Calculated properties

ZrTi2Co3 (P4/mmm) was studied in DFT-r2SCAN, where its magnetisation equals 0.38 T and its spin polarisation at Fermi level equals 62 %.
monoclinic BiMnO₃ (C2/c) was studied in r2SCAN+U, where its magnetisation equals 0.75 T. When it is measured, the saturation moment per atom is 0.78 μB (monoclinic perovskite, ceramic, 5 K, magnetization).
Within DFT-r2SCAN, MoPt12Al3 (P4/mmm) is found to have a magnetisation of 0.036 T and a spin polarisation at Fermi level of 9 %.
Within DFT-r2SCAN, LiCuUS₃ (Cmcm) is found to have a magnetisation of 0.19 T.
La₃ZnGa₃ (C2/m) was studied in DFT-r2SCAN, where its magnetisation equals 0.025 T and its spin polarisation at Fermi level equals 37 %.
Within DFT-r2SCAN, La₆Zn₂Ga (Fmmm) is found to have a magnetisation of 0.13 T and a spin polarisation at Fermi level of 16 %.
Pd2VSe6 (C2/m) was studied in r2SCAN+rVV10, where its magnetisation equals 0.10 T and its spin polarisation at Fermi level equals 57 %.
Within r2SCAN+U+rVV10, CsBaMn2I8 (P-3) is found to have a magnetisation of 0.19 T and a spin polarisation at Fermi level of 100 %.
Hf₂MnSi₂ (P4/mbm) was studied in DFT-r2SCAN, where its magnetisation equals 0.37 T and its spin polarisation at Fermi level equals -27 %.
Within DFT-r2SCAN, LiEuCu₂F₈ (I422) is found to have a magnetisation of 0.65 T.
Sr₂AlO₄ (I4/mmm) was studied in DFT-r2SCAN, where its magnetisation equals 0.13 T and its spin polarisation at Fermi level equals -99 %.
Cr6Ni16Si7 (Fm-3m) was studied in DFT-r2SCAN, where its magnetisation equals 0.29 T and its spin polarisation at Fermi level equals 13 %.